Calculations on tetragonal Ga$_2$TeS$_2$ [#109] with r2SCAN+rVV10 yield a total (electronic + ionic) dielectric constant of 8.6.

With HSE, we obtain for hexagonal Bi$_2$Si$_3$O$_9$ [#176] a total (electronic + ionic) dielectric constant of 8.9.

With r2SCANh, we obtain for tetragonal Hg$_2$GeSiP$_4$ [#82] a total (electronic + ionic) dielectric constant of 15.8.

Calculations on In2BP3O12 [P63/m] with r2SCANh yield a total (electronic + ionic) dielectric constant of 6.0.

Calculations on orthorhombic ZnSiAsP [#24] with HSEsol yield a total (electronic + ionic) dielectric constant of 11.2.

Calculations on cubic ordered Cd$_{0.25}$Zn$_{0.75}$Se [#215] with r2SCAN+rVV10 yield a total (electronic + ionic) dielectric constant of 9.6.

With r²SCAN, we obtain for tetragonal CuCsO [#139] a total (electronic + ionic) dielectric constant of 7.8.

With r2SCAN+rVV10, we obtain for calcium ferrite-type strontium indate a total (electronic + ionic) dielectric constant of 12.9. Experiment gives it a static permittivity of 12.3 (polycrystal, 96.5% dense, microwave dielectric measurement).

With r²SCAN, we obtain for perovskite calcium stannate a total (electronic + ionic) dielectric constant of 16.2. As measured, it has a static permittivity of 14 (perovskite, ceramic, 293 K, at 1 MHz).

With HSEsol, we obtain for cubic ordered Mg$_{0.125}$Cd$_{0.875}$Te [#216] a total (electronic + ionic) dielectric constant of 9.6.

Calculations on half-Heusler niobium iron antimonide with r2SCAN+rVV10 yield a total (electronic + ionic) dielectric constant of 40.2.

With r2SCANh, we obtain for triclinic mercury(II) tellurite [#2] a total (electronic + ionic) dielectric constant of 16.7.

Calculations on Sr2V3O9 [Cc] with r2SCAN+U, with HSE06's ε∞ yield a total (electronic + ionic) dielectric constant of 13.4.

Calculations on Cu2HgSiSeS3 [Cm] with r2SCANh yield a total (electronic + ionic) dielectric constant of 12.4.

With r²SCAN, we obtain for monoclinic Ti$_3$Ca$_2$O$_8$ [#12] a total (electronic + ionic) dielectric constant of 44.8.

Calculations on monoclinic Mg(BrO$_3$)$_2$·H$_2$O [#14] with r2SCAN0 yield a total (electronic + ionic) dielectric constant of 4.7.

With r2SCAN, with HSE06's ε∞, we obtain for orthorhombic gadolinium scandate [#62] a total (electronic + ionic) dielectric constant of 25.7. When it is measured, the static permittivity is 23.8 (capacitance at room temperature).

With HSE, we obtain for monoclinic Ga$_2$Ba$_4$O$_7$ [#14] a total (electronic + ionic) dielectric constant of 19.4.

With r2SCAN+U, with HSE06's ε∞, we obtain for CoNa4O3 [Cc] a total (electronic + ionic) dielectric constant of 8.6.

Calculations on Sm3GaS6 [Cmc21] with r²SCAN yield a total (electronic + ionic) dielectric constant of 12.9.

With r2SCAN+U, with HSE06's ε∞, we obtain for triclinic Mo$_3$Ca$_2$O$_8$ [#2] a total (electronic + ionic) dielectric constant of 13.2.

With r2SCAN, with HSE06's ε∞, we obtain for tetragonal Zr$_2$Fe$_2$Ca$_3$SiO$_{12}$ [#142] a total (electronic + ionic) dielectric constant of 14.4.

With r2SCANh, we obtain for orthorhombic AlCuSeS [#24] a total (electronic + ionic) dielectric constant of 7.9.

With r2SCANh, we obtain for AlTaO4 [Pbcn] a total (electronic + ionic) dielectric constant of 31.7.

With r2SCAN0, we obtain for normal spinel magnesium aluminate a total (electronic + ionic) dielectric constant of 7.6. When it is measured, the static permittivity is 8.4 (spinel, single crystal, 100 Hz to 100 kHz).

With r2SCAN+rVV10, we obtain for stannite ZnCu$_2$SiTe$_4$ a total (electronic + ionic) dielectric constant of 12.7.

Calculations on monoclinic potassium neodymium tungstate [#12] with HSE yield a total (electronic + ionic) dielectric constant of 12.5.

With HSE, we obtain for tetragonal CdTl$_2$GeTe$_4$ [#121] a total (electronic + ionic) dielectric constant of 29.5.

With r2SCAN+rVV10, we obtain for SbSiTe3 [R-3] a total (electronic + ionic) dielectric constant of 33.4.

With r2SCANh, we obtain for cubic BeLiAs [#216] a total (electronic + ionic) dielectric constant of 11.3.

With r2SCAN+rVV10, we obtain for Ca3Ge2As4 [P21/c] a total (electronic + ionic) dielectric constant of 16.5.

With r2SCAN+U, with HSE06's ε∞, we obtain for cochromite (cobalt chromite) a total (electronic + ionic) dielectric constant of 9.8.